{"compound": "wurtzite GaN", "space_group": "P63mc", "system": "-2.4% uniaxial strain along [1-100]", "method": "optB88-vdW", "lowest optical phonon at the zone centre (negative if imaginary) [cm⁻¹]": 127.7}
{"compound": "ordered Cd0.5Zn0.5S", "space_group": "P3m1, #156", "system": "(11-20)-plane biaxial strain: +4.5%", "method": "Stillinger-Weber (force field)", "energy relative to the unstrained cell [meV/atom]": 35.47, "mean in-plane stress, positive in tension [GPa]": 5.306}
{"compound": "As2FeMo", "space_group": "Pmn21, #31", "system": "(100) biaxial strain, ε∥ = -4.5%, ε⊥ = 0", "method": "PET-OMat-S (machine-learned potential)", "energy relative to the unstrained cell [meV/atom]": 71.28, "mean in-plane stress, positive in tension [GPa]": -18.30}
{"compound": "MoRe6Co", "space_group": "P-6m2", "method": "MACE-MPA-0 (machine-learned potential)", "elastic constant C44 [GPa]": 68.41}
{"compound": "ordered PbHf0.5Ti0.5O3", "space_group": "P4mm, #99", "method": "DFT (r2SCAN)", "elastic constant C13 [GPa]": 87.71, "elastic constant C33 [GPa]": 120.8, "elastic constant C44 [GPa]": 34.23, "Poisson's ratio (Hill average)": 0.316, "longitudinal speed of sound in a polycrystal [km/s]": 4.575, "transverse speed of sound in a polycrystal [km/s]": 2.374}
{"compound": "α-Bi2SeO5", "space_group": "Aem2", "system": "+1.6% biaxial strain in the (001) plane", "method": "PBE+D3(BJ)", "volume [Å³/atom]": 17, "measured": "unstrained Bi2SeO5 (Aem2): volume 15.91 Å³/atom (293 K, diffraction)"}
{"compound": "S4VZr", "space_group": "P-3m1, #164", "system": "(0001)-plane biaxial strain: +1%", "method": "PBE+D3(BJ)", "net moment [μB/atom]": 0.2}
{"compound": "Fe3Ni2", "space_group": "I4/mmm, #139", "method": "DFT (PBEsol)", "remark": "doubtful", "energy of formation [eV/atom]": 0.1}
{"compound": "Mo2Ni", "space_group": "P-3m1", "method": "DFT (LDA)", "energy of formation [eV/atom]": 0.2}
{"compound": "FePtNi2", "space_group": "P2/m", "system": "+2.25% biaxial strain in the (010) plane", "method": "DFT (PBEsol)", "longest distance from Ni to its first shell of neighbours [Å]": 2.736, "strain normal to the (010) plane [%]": -2.950}
{"compound": "cubic chromium mononitride", "method": "DFT (r2SCAN)", "remark": "not the ground state", "volume [Å³/atom]": 9, "measured": "volume 8.92 Å³/atom (diffraction)"}
{"compound": "CuZrWO6", "space_group": "P42nm", "system": "+1% biaxial strain in the (110) plane", "method": "DFT (PBEsol)", "remark": "doubtful", "net moment [μB/atom]": 0.1}
{"compound": "BaTaO3", "space_group": "Pm-3m", "method": "DFT (r2SCAN)", "theoretical band gap [eV]": 0.0}
{"compound": "cubic BZO", "space_group": "Pm-3m, #221", "method": "AM05", "mean electron mass [m_e]": 0.47}
{"compound": "ordered Ga0.75Al0.25N", "space_group": "P3m1, #156", "system": "(10-10)-plane biaxial strain: +1%", "method": "r2SCAN+rVV10", "volume [Å³/atom]": 11}
{"compound": "ordered Sn0.5Si1.5GeC", "space_group": "P3m1, #156", "method": "PET-OMat-S (machine-learned potential)", "remark": "doubtful: it includes the strain energy of another functional's geometry", "energy of formation [eV/atom]": 0.2}
{"compound": "B2CoMn", "space_group": "Amm2, #38", "method": "SevenNet-l3i5 (machine-learned potential)", "shear modulus (Hill average) [GPa]": 109.7, "Young's modulus (Hill average) [GPa]": 293.7, "Poisson's ratio (Hill average)": 0.339, "longitudinal speed of sound in a polycrystal [km/s]": 7.940, "transverse speed of sound in a polycrystal [km/s]": 3.918, "elastic Debye temperature [K]": 658.3}
{"compound": "ordered Sr0.5Ca0.5TiO3", "space_group": "P4mm, #99", "system": "(001)-plane biaxial strain: +3.6%", "method": "DFT (r2SCAN)", "energy relative to the unstrained cell [meV/atom]": 32.23, "mean in-plane stress, positive in tension [GPa]": 12.06}
{"compound": "CSiO4", "space_group": "I41md", "method": "SevenNet-l3i5 (machine-learned potential)", "elastic constant C44 [GPa]": 112.9, "Poisson's ratio (Hill average)": 0.313, "longitudinal speed of sound in a polycrystal [km/s]": 9.567, "transverse speed of sound in a polycrystal [km/s]": 4.994, "elastic Debye temperature [K]": 778.1}
{"compound": "InTe (indium monotelluride)", "space_group": "C2/m, #12", "method": "PBE+D3(BJ)", "shear modulus (Hill average) [GPa]": 16.27, "Young's modulus (Hill average) [GPa]": 41.36, "energy relative to the P-6m2 structure [meV/atom]": -2.90, "Poisson's ratio (Hill average)": 0.271}
{"compound": "MoS4Zr", "system": "two-dimensional (2D) nanosheet, both in-plane lattice constants changed by +3.6%", "method": "optB88-vdW", "electron affinity [eV]": 6.3}
{"compound": "ordered Sc0.25Al0.75N", "space_group": "Pm-3m, #221", "system": "+3% uniaxial strain parallel to [110]", "method": "DFT (PBEsol)", "energy relative to the unstrained cell [meV/atom]": 11.31, "uniaxial stress, positive in tension [GPa]": 12.94}
{"compound": "NaCrMn3O8", "space_group": "P-1", "method": "DFT (PBEsol)", "largest spin moment on one atom [μB]": 2.709}
{"compound": "O6PbSnY2", "space_group": "R-3, #148", "method": "DFT (PBEsol)", "theoretical smallest direct gap [eV]": 3.250}